Simulation summary

| Formula | Symmetry | Case | Functional | Volume [Å³/atom] | measured |
|---|---|---|---|---|---|
| Hf2Nb3SiCN3 | Imm2 | - | PET-MAD-S 1.6 (machine-learned potential) | 12.6 | - |
| WP (tungsten phosphide) | P-6m2, hexagonal | - | LDA | 14.0 | WP (Pnma): volume = 14.39 Å³/atom (diffraction) |
| ScB7N8 | Cmm2 | - | PET-OMat-S+D3(BJ) (machine-learned potential) | 8.9 | - |
| ordered Ga0.2Al0.8P0.2As0.8 | R3m, rhombohedral | (0001) plane strained biaxially by -2% | PBE | 22.3 | - |
| CaSc2S4 | Fd-3m, cubic | - | PBE | 24.1 | CaSc2S4 (Pnma): volume = 20.63 Å³/atom (diffraction) |
| PbSnBa2O6 | Fm-3m, cubic | - | PBE | 15.5 | - |
| chlorargyrite (silver(I) chloride) | - | - | CHGNet 0.3.0 (machine-learned potential) | 22.1 | volume = 21.33 Å³/atom (diffraction) |
| ordered In0.5Ga0.5P0.25As0.75 | Pm, monoclinic | (001) plane strained biaxially by -3.6% | PBEsol | 23.4 | - |